Within GGA-PBE, GeO6Si2 (space group C2) is found to have a volume of 13.7 Å³/atom.

As measured, unstrained KMgSb (P4/nmm) has a volume of 31.65 Å³/atom (diffraction). Within GGA-PBE, KMgSb (space group P4/nmm) (under biaxial strain of -2% in the (001) plane) is found to have a volume of 31.8 Å³/atom.

As3In6P2Sb (space group P3m1) (under biaxial strain of +1% in the (0001) plane) was studied in PET-OMAD-S (machine-learned potential), where its volume equals 22.8 Å³/atom.

Within DFT-LDA, SrCaZrTiO6 (space group P-42c) is found to have a volume of 12.0 Å³/atom.

CsAlSeTe (space group Fmmm) was studied in GGA-PBE, where its volume equals 35.7 Å³/atom.

HgS3SeZn3 (space group P3m1) was studied in Stillinger-Weber (force field), where its volume equals 21.7 Å³/atom.

CdS2Sn (space group R3m) was studied in PET-OMAD-S+D3(BJ) (machine-learned potential), where its volume equals 24.8 Å³/atom.

Co3Cu (space group I4/mmm) (under biaxial strain of +1.6% in the (110) plane) was studied in GGA-PBEsol, where its volume equals 10.9 Å³/atom.

YRe2SiC (space group Cmcm) (at 4 GPa) was studied in MACE-MPA-0 (machine-learned potential), where its volume equals 15.4 Å³/atom.

Within r²SCAN, Au3InO2 (space group Cmme) is found to have a volume of 19.0 Å³/atom.

InLi3O2 (space group Cmme) was studied in SevenNet-0 (machine-learned potential) (remark: doubtful: it relaxed to a cell whose proportions differ from the given one's by over 8%), where its volume equals 14.4 Å³/atom.

Within MACE-MPA-0 (machine-learned potential), HfO6Sr2Ti (space group I4/m) (under biaxial strain of +1.5% in the (001) plane) is found to have a volume of 13.4 Å³/atom.

Within DFT-LDA, Br2LaZr (space group R3m) (under biaxial strain of +0.5% in the (0001) plane) is found to have a volume of 28.0 Å³/atom.

O8Ru3W (space group Pmmm) (under biaxial strain of +0.5% in the (001) plane) was studied in PET-MAD-S 1.6 (machine-learned potential), where its volume equals 10.7 Å³/atom.

FKO15V6 (space group Amm2) was studied in PBE+U, where its volume equals 11.8 Å³/atom.

Within GGA-PBE, CdMnTe2 (space group P4/mmm) (remark: not the ground state) is found to have a volume of 27.1 Å³/atom.

Within GGA-PBEsol, Ge7Ni7PtSi (space group Cm) is found to have a volume of 13.4 Å³/atom.

Se3TeZr2 (space group P3m1) was studied in PBE+D3(BJ), where its volume equals 25.4 Å³/atom.

CsI6NaPb2 (space group P4/mmm) was studied in PET-OMAD-S (machine-learned potential), where its volume equals 48.2 Å³/atom.

Hf2O8SiSn (space group I-4m2) (under biaxial strain of +1% in the (001) plane) was studied in MACE-MPA-0 (machine-learned potential), where its volume equals 12.4 Å³/atom.

Ge7Si (space group Amm2) (uniaxial [010] strain of +1%) was studied in Tersoff (force field), where its volume equals 22.4 Å³/atom.

CdO3Zn2 (space group Cm) (under biaxial strain of +2.4% in the (001) plane) was studied in GGA-PBEsol, where its volume equals 13.5 Å³/atom.

Within GGA-PBE, Al2LiNaSe4 (space group P4/mmm) is found to have a volume of 19.7 Å³/atom.

Within GGA-PBEsol, SSeSn2 (space group P4/mmm) (uniaxial [100] strain of -0.8%) is found to have a volume of 24.8 Å³/atom.